1. CH3CNCH3* → CH3NCCH2* + H* on the Sc/Si-terminated ScSi(010) surface (lattice constants c < a < b): harmonic transition-state theory on rev-vdW-DF2 (remark: this method missed its lab check on barriers; the program warned about an electronic state) base-10 logarithm of the forward reaction rate constant in s⁻¹ at 200 °C 5.6, base-10 logarithm of the forward reaction rate constant in s⁻¹ at 300 °C 6.7, base-10 logarithm of the forward reaction rate constant in s⁻¹ at 400 °C 7.4
2. the gas-phase reaction ScCp3 → ScCp2 + Cp: a collision-limit estimate on CCSD(T)//PBE0-D3(BJ) with Lindemann falloff (remark: not checked against measurements) log₁₀ k_ub (s⁻¹), upper bound at T = 300 °C and p(N2) = 100 Pa -6.9
3. Σ81 (778)[1-10] symmetric tilt grain boundary in bcc Ta: r2SCAN meta-GGA (remark: not checked against measurements) W_sep (perfect crystal, cleaved on the boundary planes) 5.94 J m-2
4. bulk YF3 (Pnma), etch reaction YF3(s) + HNMe2(g) → YF2(NMe2)(g) + HF(g): r²SCAN+rVV10 overall reaction energy per atom removed 6.20 eV
5. gaseous Ni(NH2NH)(acac), acac: acetylacetonate: ωB97X-V dipole moment μ 2.49 D
6. gas-phase ion-pair formation e⁻ + SiCl(NMe2)2 → Si(NMe2)2⁺ + Cl⁻ + e⁻: ωB97M-V//ωB97X-D3(BJ) (remark: not checked against measurements) thermochemical onset at 0 K 6.77 eV
7. CH3N(CH)CH* fragmentation step giving CH3NCH* + CH* on an Mo(110) slab: optB88-vdW//rev-vdW-DF2 (remark: not checked against measurements) reaction energy with each species adsorbed separately -1.60 eV
8. bare TiN(100), HfCl4 adsorbed on a full inhibitor layer of acetylacetone (enol) (bound by Hacac → C5H7O2* + ½ H2; 3.4 per nm²), 1.78 nm² cell: r²SCAN+rVV10 d_min(Hf_molecule–H_inhibitor) 3.22 Å, precursor Hf height above the top non-hydrogen atom of the undisturbed layer 3.4 Å, net Bader charge on the adsorbed molecule -0.10 e
9. Ge (Fd-3m) with Te on 1.85% of the Ge sites (8.1×10²⁰ cm⁻³), periodic array of neutral dopants, at the undoped r2SCAN lattice, conduction band edge taken at L: r2SCAN meta-GGA (remark: not checked against measurements) change in the Fermi level's height above the CBM on including SOC (rigid bands of the undoped host filled with as many electrons) 0.000 eV
10. an interstitial H2 molecule in amorphous InGaZnO4 of low density (5.24 g/cm³): HSE06 hybrid DFT (remark: a learned potential made the glass; not checked against measurements) H2 dissociation barrier standard deviation (lowest single hop to M–H + OH, over sites next to voids, defect charge 0) 0.21 eV, scatter (one standard deviation) among sites beside voids of the barrier for the easiest single jump of H2 to another position in charge state 0 0.55 eV
11. alpha-cobalt metal, point defect Cu_Co: DFT (PBEsol) (remark: the same calculation in RPBE missed its lab check) minimum principal component of the elastic dipole tensor (positive = expansive) 1.3 eV, middle principal value of the elastic dipole tensor P_ij (positive = expands the crystal) 1.3 eV, maximum eigenvalue of the elastic dipole tensor P_ij (positive = expansive) 1.4 eV
12. adlayer of cod on Si-terminated PtSi(011) (axes b < a < c), 1.58 nm² cell, cod: 1,5-cyclooctadiene: RPBE//rev-vdW-DF2 (remark: not checked against measurements; a forced packing, past saturation) mean energy of adsorption per adsorbed species at 3.8 nm⁻² (more negative = stronger binding, zero = unbound) 0.86 eV
13. NO adsorbed on Si-CH3-terminated a-SiO2 (4.1 Si-CH3 nm⁻²), molecularly adsorbed at 0.69 per nm²: r²SCAN+rVV10 (remark: one small patch, and a learned potential made the glass; at best metastable, as a reacted form is lower in r2SCAN+rVV10) net QTAIM charge of the adsorbate -0.02 e, vacuum energy level shift on adsorption 0.02 eV, size of the Hirshfeld-partitioned spin moment on the adsorbed species 0.98 μB
14. bond-breaking step that turns adsorbed CH3NH into adsorbed CH3N plus hydrogen adatom on Co/Si-terminated CoSi2(110): r²SCAN+rVV10//rev-vdW-DF2 (remark: the same calculation in rev-vdW-DF2 missed its lab check) activation barrier relative to the adsorbed reactant 1.15 eV
15. substitutional Ti on the Ni site at the Σ3 (111)[1-10] symmetric tilt grain boundary of CsCl-type NiAl, 0.57 nm² per solute atom: r2SCAN meta-GGA (remark: not checked against measurements) E_seg at the most stable segregation site, relative to a substitutional site in bulk NiAl (negative if bound) -0.71 eV
16. freestanding (100)-oriented ZrO2 thin film 8 cation layers thick, cut from the ferroelectric orthorhombic Pca2_1 phase, polar axis ∥ c, uncapped, with in-plane lattice relaxation, areas quoted as cut: r²SCAN+rVV10 (remark: not checked against measurements) bulk energy of the parent phase with respect to monoclinic P21/c bulk 34.8 meV per cation
17. 4H-carborundum, V_Si-F_C, 4H polytype, charge 0, spin 1/2, on the hexagonal site of C and the quasi-cubic site of Si, about C1 symmetry, nucleus: Si with 4 C at 1.83 to 1.90 Å, 1.83 Å from the atom with the most spin, the highest in isotropic coupling's size of 3 such: HSE06 hybrid DFT site spin magnetisation (Voronoi-cell integration) 0.007 electrons, spin-up minus spin-down s occupation in the atom's PAW sphere -0.004 electrons, p-orbital spin population in the atom's PAW sphere -0.007 electrons, N_d↑ − N_d↓ in the atom's PAW sphere 0.011 electrons
18. product complex of the gas-phase protolysis Ni(CH2CHCH2)Cp + HCl → Ni(CH2CHCH2)Cl + CpH, spin singlet: r²SCAN-D4//ωB97X-D3(BJ) (remark: not checked against measurements) enthalpy relative to the separated reactants at 298 K -38.9 kJ/mol
19. electron-impact cracking of Mo(CO)2(PF3) gas to Mo(CO)2⁺ + PF3 + 2e⁻: B2GP-PLYP-D3(BJ)//ωB97X-D3(BJ) (remark: not checked against measurements) thermochemical onset at 0 K 9.81 eV
20. Ge1 Rh2 (Pnma), r2SCAN cell and atomic positions, with c > a > b: LAK average carrier speed at the Fermi level 2.67 ×10⁵ m/s
21. an isolated pair of neutral F and V atoms, lowest electronic state found, head-on collision, by centre-of-mass energy: scalar-relativistic CCSD(T) (remark: not checked against measurements; less sure, as one determinant describes the pair poorly) classical turning point at 3000 eV 0.2367 Å
22. the gas-phase reaction GeMe2Cl2 → GeMeCl2 + Me: a collision-limit estimate on PBE0-D3(BJ) (remark: not checked against measurements) maximum possible log10 k∞ at 200 °C, k∞ in s⁻¹ -16.7, maximum possible log10 k∞ at 300 °C, k∞ in s⁻¹ -10.5, maximum possible log10 k∞ at 400 °C, k∞ in s⁻¹ -6.2
23. half-Heusler MgNiBi, r2SCAN-relaxed structure: LAK average carrier speed at the Fermi level 7.32 ×10⁵ m/s
24. rearranged fluorinated m-HfO2(-111) with surface F, after 4.6 O/nm² are each replaced by 2 F, removal of one surface atom as HfF4(g), 1.31 nm² surface cell: r²SCAN+rVV10 (remark: not checked against measurements; a rebuilt layer, which a real surface needn't reach; an upper bound) ΔE_rem (minimum over sites found, any ligands supplied by the surface) 3.03 eV
25. gaseous SnH2(OMe)⁻, singlet, anion of: dihydrido(methoxo)tin: ωB97X-D3(BJ) distance from central Sn to ligand H 1.808 Å, d(Sn–O) 2.071 Å, H–Sn–H angle 91 degrees, hydrogen–tin–oxygen angle 94 degrees
26. the gas-phase reaction Cr(CO)5(SMe2) → Cr(CO)4(SMe2) + CO: r²SCAN-D4//PBE0-D3(BJ) (remark: this method missed its lab check) bond dissociation energy at 298 K (as an enthalpy) 168.1 kJ/mol
27. a 4-atom Ag cluster on bare GaN(10-10), unreacted with the surface: HSE06+D3(BJ)//r²SCAN+rVV10 (remark: the same calculation in r2SCAN+rVV10 missed its lab check) energy of the heaped or upright form less the flat-lying form 0.43 eV
28. tantalum monophosphide (I4_1md), freestanding 0.49-nm-diameter nanowire oriented along the [100] direction, 4 atoms per unit cell, composition Ta2P2: PBEsol + non-self-consistent spin-orbit coupling on rescaled r²SCAN geometries calculated E_g 0.06 eV; vs experiment: undoped TaP (I41md): band gap = 0 eV (metallic, no gap)
29. α-tin(II) oxide, point defect As_i: r²SCAN+rVV10 (remark: a lower state may be missing; the spin is unsure) number of unpaired electrons in the 0 charge state 1, number of unpaired electrons in the -1 charge state 0.0, local magnetic moment on the As atom in charge state 0, within its PAW sphere 0.17 μB
30. loss of neutral CF3 from Si(CF3)3⁻ to form Si(CF3)2⁻ in the gas phase: ωB97M-V//ωB97X-D3(BJ) (remark: not checked against measurements) ΔE_diss(0 K) 3.67 eV
31. aluminum (110) surface, bare before adsorption, with 4.4 × 10¹⁴ Br atoms/cm² adsorbed, removal of one surface atom as AlBr(g), 0.90 nm² surface cell: RPBE//r²SCAN+rVV10 (remark: not checked against measurements; an upper bound) ΔE_rem (minimum over sites found, any ligands supplied by the surface) 1.58 eV
32. gas-phase dissociation As(tBu)Cl2⁺ → As(tBu)Cl⁺ + Cl: ωB97M-V//ωB97X-D3(BJ) (remark: not checked against measurements) ΔE_diss(0 K) 2.36 eV